Calculated properties

Q: What does DFT-PBE give for Cs3GeTe3 in C2/m, monoclinic?
A: The calculated Eg (direct) is 1.22 eV.

Q: What does DFT-HSE06 give for Rb2KCdF5 in P4/mmm, tetragonal?
A: The calculated Eg (direct) is 6.58 eV.

Task: estimate the DFT-HSE06 result for Cu2HfBr6 in R-3, rhombohedral.
Answer: calculated Eg (direct) 3.25 eV

Task: estimate the r2SCAN+U result for BiMnO(BO3) in Pnma.
Answer: calculated Eg (direct) 2.10 eV

Task: estimate the DFT-r2SCAN result for (TeOCl2)(Br2) in P1.
Answer: calculated Eg (direct) 2.64 eV

Q: What does r2SCAN+rVV10 give for C4H2O4 in P21/m, monoclinic?
A: The calculated Eg (direct) is 3.22 eV.

Task: estimate the DFT-HSE06 result for SrHgO2 in R-3m, rhombohedral.
Answer: calculated Eg (direct) 4.23 eV

Task: estimate the DFT-r2SCAN result for EuNbO4 in I41/a, tetragonal.
Answer: calculated Eg (direct) 0.71 eV
Measurements on EuNbO4 (C2/c) find an optical gap of 4.73 eV (from a fit that allows for excitons, at an unstated temperature, by diffuse reflectance, on a powder).